Simulation summary

GGA-PBE run on PtNiGeSi in P4mm, +1.5% biaxial strain in the (010) plane finished: lattice constant c = 5.075 Å, density = 10.30 g/cm³, mean distance to the nearest neighbour = 2.487 Å, shortest distance from Ge to its first shell of neighbours = 2.500 Å, longest distance from Ge to its first shell of neighbours = 2.553 Å, strain normal to the (010) plane = -2.295 %
GGA-PBE run on Hg₂Se₂SnTe in No. 156, at 1.5 GPa (remark: doubtful) finished: lattice constant c = 10.21 Å
GGA-PBE run on Fe₈MoW₃ in No. 156, +2% biaxial strain in the (10-10) plane (remark: doubtful) finished: lattice constant c = 7.935 Å, density = 12.07 g/cm³, mean distance to the nearest neighbour = 2.442 Å, shortest distance from Fe to its first shell of neighbours = 2.269 Å, longest distance from Fe to its first shell of neighbours = 2.429 Å, strain normal to the (10-10) plane = -1.274 %
GGA-PBEsol run on Au₃Co₃Ru₂ in No. 99, +1% uniaxial strain along [100] finished: lattice constant c = 7.355 Å, density = 14.56 g/cm³, mean distance to the nearest neighbour = 2.553 Å, shortest distance from Co to its first shell of neighbours = 2.449 Å, longest distance from Co to its first shell of neighbours = 2.784 Å, mean transverse strain = -0.402 %
r²SCAN run on B₃Ru₇ in No. 186, -1% biaxial strain in the (10-10) plane finished: lattice constant c = 4.663 Å, density = 10.91 g/cm³, mean distance to the nearest neighbour = 2.126 Å, shortest distance from Ru to its first shell of neighbours = 2.111 Å, longest distance from Ru to its first shell of neighbours = 2.204 Å, strain normal to the (10-10) plane = 0.986 % [expt.: unstrained B3Ru7 (D10_2 (Fe3Th7 type), P63mc): a = 7.465, c = 4.715 Å; unstrained B3Ru7 (P63mc): density = 10.789 g/cm³ (X-ray)]
PBE+D3(BJ) run on Al2SeS in P3m1 (remark: doubtful) finished: lattice constant c = 15.98 Å
GGA-PBEsol run on Co₂IrPt in No. 119, -1% biaxial strain in the (100) plane finished: lattice constant c = 7.374 Å, density = 16.91 g/cm³, mean distance to the nearest neighbour = 2.581 Å, shortest distance from Pt to its first shell of neighbours = 2.591 Å, longest distance from Pt to its first shell of neighbours = 2.610 Å, strain normal to the (100) plane = 1.118 %
GGA-PBEsol run on Co₂CrSb₂Ti in No. 160, +1.5% uniaxial strain along [11-20] finished: lattice constant c = 19.91 Å, density = 7.877 g/cm³, mean distance to the nearest neighbour = 2.468 Å, shortest distance from Cr to its first shell of neighbours = 2.463 Å, longest distance from Cr to its first shell of neighbours = 2.549 Å, mean transverse strain = -0.438 %
GGA-PBEsol run on hexagonal close-packed Mg, +1.5% biaxial strain in the (10-10) plane finished: lattice constant c = 5.168 Å, density = 1.775 g/cm³, mean distance to the nearest neighbour = 3.166 Å, shortest distance from Mg to its first shell of neighbours = 3.166 Å, longest distance from Mg to its first shell of neighbours = 3.234 Å, strain normal to the (10-10) plane = -1.374 % [expt.: unstrained Mg (P63/mmc): a = 3.2, c = 5.2 Å, density = 1.74 g/cm³ (cast)]
GGA-PBE run on BiMnO₃ in No. 160, -1% biaxial strain in the (11-20) plane finished: lattice constant c = 7.071 Å, density = 8.086 g/cm³, mean distance to the nearest neighbour = 2.018 Å, shortest distance from O to its first shell of neighbours = 1.953 Å, longest distance from O to its first shell of neighbours = 2.251 Å, strain normal to the (11-20) plane = 0.727 % [expt.: unstrained BiMnO3 (perovskite): density = 8.43 g/cm³ (from unit-cell volume)]
GGA-PBE run on Cd₃STe₂ in No. 119, +2% biaxial strain in the (100) plane finished: lattice constant c = 19.34 Å, density = 5.233 g/cm³, mean distance to the nearest neighbour = 2.743 Å, shortest distance from S to its first shell of neighbours = 2.631 Å, longest distance from S to its first shell of neighbours = 2.662 Å, strain normal to the (100) plane = -1.640 %
rev-vdW-DF2 run on MgO₂Pb in No. 99 (remark: doubtful) finished: lattice constant c = 4.399 Å
GGA-PBE run on LaO₆RuSr₂ in No. 148, +3% biaxial strain in the (11-20) plane finished: lattice constant c = 14.63 Å, density = 5.449 g/cm³, mean distance to the nearest neighbour = 2.134 Å, shortest distance from O to its first shell of neighbours = 1.977 Å, longest distance from O to its first shell of neighbours = 2.012 Å, strain normal to the (11-20) plane = -2.709 %
GGA-PBE run on Ba₂NbO₆Zr in No. 123, +2% uniaxial strain along [100] finished: lattice constant c = 8.324 Å, density = 6.260 g/cm³, mean distance to the nearest neighbour = 2.243 Å, shortest distance from O to its first shell of neighbours = 2.031 Å, longest distance from O to its first shell of neighbours = 2.132 Å, mean transverse strain = -0.449 %
rev-vdW-DF2 run on CrVAs2Cl2 in P-6m2, +1% uniaxial strain along [11-20] finished: lattice constant c = 26.35 Å, density = 4.990 g/cm³, mean distance to the nearest neighbour = 2.423 Å, shortest distance from Cl to its first shell of neighbours = 2.303 Å, longest distance from Cl to its first shell of neighbours = 2.393 Å, mean transverse strain = -0.336 %
GGA-PBEsol run on LuNbC2 in R-3m (remark: doubtful) finished: lattice constant c = 16.26 Å, mean distance from the Lu site to its 6 nearest neighbours = 2.384 Å
GGA-PBEsol run on AlB₃GaN₅ in No. 160, +1.5% biaxial strain in the (11-20) plane finished: lattice constant c = 35.09 Å, density = 4.134 g/cm³, mean distance to the nearest neighbour = 1.636 Å, shortest distance from Ga to its first shell of neighbours = 1.841 Å, longest distance from Ga to its first shell of neighbours = 1.919 Å, strain normal to the (11-20) plane = -0.795 %
GGA-PBEsol run on delafossite CuInO₂, -1.6% biaxial strain in the (11-20) plane finished: lattice constant c = 17.03 Å, density = 6.475 g/cm³, mean distance to the nearest neighbour = 1.893 Å, shortest distance from In to its first shell of neighbours = 2.157 Å, longest distance from In to its first shell of neighbours = 2.183 Å, strain normal to the (11-20) plane = 1.768 % [expt.: unstrained CuInO2 (delafossite, R-3m): a = 3.292, c = 17.388 Å]
LDA run on kesterite Cu₂GeSe₄Zn, -3% biaxial strain in the (100) plane finished: lattice constant c = 10.62 Å, density = 5.974 g/cm³, mean distance to the nearest neighbour = 2.342 Å, shortest distance from Ge to its first shell of neighbours = 2.385 Å, longest distance from Ge to its first shell of neighbours = 2.385 Å, strain normal to the (100) plane = 3.691 % [expt.: unstrained Cu2GeSe4Zn (kesterite, I-4): a = 5.603, c = 11.045 Å; unstrained Cu2GeSe4Zn (tetragonal stannite, I-42m): density = 5.54 g/cm³ (calculated from X-ray cell)]
GGA-PBE run on infinite-layer CaCoO₂ in No. 123, -2% uniaxial strain along [100] finished: lattice constant c = 3.257 Å, density = 4.666 g/cm³, mean distance to the nearest neighbour = 2.030 Å, shortest distance from O to its first shell of neighbours = 1.863 Å, longest distance from O to its first shell of neighbours = 1.920 Å, mean transverse strain = 0.708 %
GGA-PBEsol run on HfO₆RuSr₂ in No. 87, +0.8% uniaxial strain along [100] finished: lattice constant c = 8.027 Å, density = 7.192 g/cm³, mean distance to the nearest neighbour = 2.111 Å, shortest distance from Hf to its first shell of neighbours = 2.041 Å, longest distance from Hf to its first shell of neighbours = 2.049 Å, mean transverse strain = -0.228 %
LDA run on C₅Si₄Sn in No. 160, +1% biaxial strain in the (10-10) plane finished: lattice constant c = 39.34 Å, density = 4.231 g/cm³, mean distance to the nearest neighbour = 1.903 Å, shortest distance from Sn to its first shell of neighbours = 2.051 Å, longest distance from Sn to its first shell of neighbours = 2.199 Å, strain normal to the (10-10) plane = -0.399 %
r²SCAN run on CCr₂NNb₂ in No. 99, -1.5% uniaxial strain along [100] finished: lattice constant c = 7.320 Å, density = 7.798 g/cm³, mean distance to the nearest neighbour = 2.071 Å, shortest distance from C to its first shell of neighbours = 2.046 Å, longest distance from C to its first shell of neighbours = 2.290 Å, mean transverse strain = 0.406 %
GGA-PBE run on AsFeMn in No. 189, +1.5% biaxial strain in the (10-10) plane finished: lattice constant c = 3.392 Å, density = 7.717 g/cm³, mean distance to the nearest neighbour = 2.435 Å, shortest distance from As to its first shell of neighbours = 2.367 Å, longest distance from As to its first shell of neighbours = 2.600 Å, strain normal to the (10-10) plane = -1.397 % [expt.: unstrained AsFeMn (P-62m): a = 6.263, c = 3.544 Å (diffraction)]